Computed values

[MACE-MPA-0 (machine-learned potential)] Cd2GaLiS4 [I-4]: compression modulus = 47 GPa
[DFT (PBEsol)] Pb2HgO2Cl2 [C2/m]: formation enthalpy = -1.0 eV/atom
[r2SCAN meta-GGA] CuO3V [Im-3]: calculated E_g = 0.0 eV
[HSE06 hybrid DFT] Al4Pd5Sc [P4/mmm]: mean atomic volume = 15 Å^3/atom
[DFT (PBEsol)] Ge3Nb2V2 [R-3m], on the lattice of Ti2Nb2Ge3: net spin moment = 0.2 μB per atom
[r2SCAN meta-GGA] C3Ge7Sn6 [Pm]: near-Fermi-level density of states (DOS, window half-width ≈ 0.4 eV) = 0.234 states/eV per atom
[r2SCAN meta-GGA] AsGa2N [R3m], +0.8% biaxial strain in the (0001) plane: mean atomic volume = 17 Å^3/atom
[r2SCAN meta-GGA] AgAl5Co4 [P4/mmm]: formation enthalpy = -0.5 eV/atom
[DFT (PBEsol)] Sc2VAsO8 [Amm2], +1.5% biaxial strain in the (001) plane: E_onset (α = 10 μm⁻¹) = 3.695 eV, spectral reflectance at 589 nm = 14.91 %, optical constant n at 589 nm = 2.258, extinction coefficient at 589 nm = 0.000, optical constant n at 193 nm = 2.088, extinction coefficient at 193 nm = 1.229
[r2SCAN meta-GGA] FeV [Imma] (remark: doubtful): net spin moment = 0.6 μB per atom; vs experiment: FeV (Pm-3m): net moment = 0.41 μB/atom (roughly)
[r2SCAN meta-GGA] ordered Hg0.25Zn0.75S [P3m1], +1% biaxial strain in the (0001) plane: a = 3.921 Å, c-axis length = 12.80 Å, D_calc = 5.114 g/cm^3, average distance from each atom to its closest neighbor = 2.359 Å, minimum first-shell coordination distance d_min of S = 2.318 Å, longest S–X distance (X = first-shell neighbor) = 2.524 Å
[DFT (PBEsol)] AuPSr [P6_3/mmc]: calculated E_g = 0.0 eV
[r2SCAN meta-GGA] O5SiY2 [Pnma]: a = 8.825 Å, lattice constant b = 6.797 Å, c-axis length = 7.969 Å, D_calc = 3.973 g/cm^3, average distance from each atom to its closest neighbor = 1.823 Å; vs experiment: O5SiY2 (C2/c): density = 4.54 g/cm³
[MS-B86bl] CdSSeSn [P2/m]: mean atomic volume = 24 Å^3/atom
[MACE-MPA-0 (machine-learned potential)] Al5Zn [Pmma] (remark: without LO-TO splitting): highest Γ-point phonon frequency = 273 cm-1
[AM05] IrMo3PtRu [Amm2], at 16 GPa: near-Fermi-level density of states (DOS, window half-width ≈ 0.4 eV) = 0.746 states/eV per atom
[PBEsol+D3] AuBa2Bi2Cu [P-6m2], at 6 GPa: mean atomic volume = 27 Å^3/atom
[r²SCAN+D3(BJ)] AuGaSTe [R3m], on the lattice of InGaSTe: near-Fermi-level density of states (DOS, window half-width ≈ 0.2 eV) = 0.465 states/eV per atom, ⟨v_F⟩ = 4.573 10⁵ m/s
[DFT (PBEsol)] Pb2HgSTeSe [Cm]: lowest optical phonon frequency at Γ (imaginary shown as negative) = -50.46 cm-1
[PET-OMAD-S (machine-learned potential)] AlAuGeSe4 [I-4]: elastic stiffness coefficient c44 = 27.24 GPa, polycrystalline Poisson's ratio ν (Hill average) = 0.269, polycrystalline longitudinal sound velocity = 3.302 km s⁻¹, isotropic aggregate V_S = 1.856 km s⁻¹, Debye temperature derived from elastic moduli = 213.0 K
[r2SCAN meta-GGA] CMn2 [Pnnm]: formation enthalpy = -0.1 eV/atom
[r²SCAN50] ordered BeS0.5Te0.5 [Pmc2_1]: mean atomic volume = 18 Å^3/atom
[r2SCAN meta-GGA] ordered Cs0.5Na1.5S [P-4m2]: mean atomic volume = 29 Å^3/atom
[optB88-vdW] CsK2Pt2RbTe4 [C2], -0.5% biaxial strain in the (010) plane: calculated E_g = 0.9 eV